Simulation summary

r2SCAN meta-GGA run on CaLaAlO4 (calcium lanthanum aluminum oxide) (space group I4mm, tetragonal) finished: atomic volume = 12.1 A^3/atom
r2SCAN meta-GGA run on LuCuSi (space group P63mc) finished: atomic volume = 17.1 A^3/atom [experimental value: LuCuSi (P63/mmc): volume = 17.33 Å³/atom (diffraction)]
HSE06 hybrid DFT run on chalcopyrite AgFeSe2 finished: atomic volume = 24.6 A^3/atom
DFT (PBE) run on F2OZr (space group C2/m, monoclinic) finished: atomic volume = 13.3 A^3/atom
DFT (PBE) run on Li8MgAs (space group P63mc) finished: atomic volume = 18.2 A^3/atom
r2SCAN+rVV10 run on Tl3Be2F7 (thallium beryllium fluoride) (space group R3m, rhombohedral), ISPIN = 1 finished: atomic volume = 16.1 A^3/atom
r2SCAN+rVV10 run on AgBS3Tl2 (space group R3, rhombohedral) finished: atomic volume = 26.3 A^3/atom
r2SCAN meta-GGA run on EuSi3 (europium silicide) (space group I-4m2, tetragonal) finished: atomic volume = 20.5 A^3/atom
r2SCAN meta-GGA run on CdCuPS4 (space group P-42c, tetragonal) finished: atomic volume = 22.0 A^3/atom
r2SCAN+rVV10 run on PdCl2 (palladium chloride) (space group C2/m, monoclinic), ISPIN = 1 finished: atomic volume = 22.9 A^3/atom [experimental value: PdCl2 (Pnnm): volume = 23.33 Å³/atom (diffraction)]
r2SCAN+rVV10 run on PbU2O4F4 (space group C2/m) finished: atomic volume = 15.6 A^3/atom
r2SCAN meta-GGA run on Fe2CoSi (iron cobalt silicide) (space group R-3m, rhombohedral) finished: atomic volume = 10.8 A^3/atom
r2SCAN0 run on Rb2ZrF6 (rubidium zirconium fluoride) (space group P-3m1, trigonal) finished: atomic volume = 17.1 A^3/atom [experimental value: volume = 17.60 Å³/atom (diffraction)]
r2SCAN meta-GGA run on O5PW (space group Pnma, orthorhombic) finished: atomic volume = 14.1 A^3/atom [experimental value: O5PW (Pna21): volume = 13.67 Å³/atom (diffraction)]
r2SCAN meta-GGA run on Ca2Co2GaSi3 (space group Amm2) finished: atomic volume = 17.1 A^3/atom
r2SCAN meta-GGA run on Li-Yb-Zn-Sn compound LiYb2ZnSn2 (space group P-6m2, hexagonal) finished: atomic volume = 23.3 A^3/atom
BEEF-vdW run on CeSi2 (cerium silicide) (space group P6/mmm, hexagonal) finished: atomic volume = 19.8 A^3/atom
r2SCAN meta-GGA run on NdSn4As5 (space group R-3m) finished: atomic volume = 24.8 A^3/atom
r2SCAN meta-GGA run on Ta3Cl7 (tantalum chloride) (space group Cmce, orthorhombic) finished: atomic volume = 23.6 A^3/atom
HSEsol run on Se4SiSr2 (space group Pnma, orthorhombic) finished: atomic volume = 31.1 A^3/atom
r2SCAN meta-GGA run on BaMnBiAs (barium manganese bismuth arsenide) (space group I4/mmm, tetragonal) finished: atomic volume = 29.2 A^3/atom
r2SCAN meta-GGA run on NaO5SiV (space group Cc, monoclinic) finished: atomic volume = 11.2 A^3/atom
r2SCAN+D4 run on (C6H8O4)(Br2) (space group P-1) finished: atomic volume = 12.0 A^3/atom
optB86b-vdW run on AuH2LiO2 (space group Pccm, orthorhombic) finished: atomic volume = 11.1 A^3/atom
r2SCAN meta-GGA run on CsNb3S6 (cesium niobium sulfide) (space group P63/mcm, hexagonal) finished: atomic volume = 26.4 A^3/atom
r2SCAN meta-GGA run on Gd-Ir-Pt compound Gd2Ir3Pt (space group R-3m, rhombohedral) finished: atomic volume = 18.2 A^3/atom
r2SCAN+U run on FeSb2O4 (space group P42/mbc) finished: atomic volume = 16.0 A^3/atom [experimental value: volume = 15.60 Å³/atom (diffraction)]
r2SCAN+U run on PbFeO3 (lead iron oxide) (space group Pnma, orthorhombic) finished: atomic volume = 11.9 A^3/atom
r2SCAN meta-GGA run on La-Ni-Al compound LaNi4Al (space group P-6m2, hexagonal) finished: atomic volume = 14.7 A^3/atom
DFT (PBE) run on CaLa2MnO6 (calcium lanthanum manganese oxide) (space group P21/c, monoclinic) finished: atomic volume = 13.3 A^3/atom
r2SCAN meta-GGA run on MnFeAs (space group Pnma) finished: atomic volume = 14.5 A^3/atom [experimental value: MnFeAs (P4/nmm): volume = 14.00 Å³/atom (diffraction)]
r2SCAN meta-GGA run on Cs-Pt-Sn compound Cs2PtSn (space group Cmcm, orthorhombic) finished: atomic volume = 44.4 A^3/atom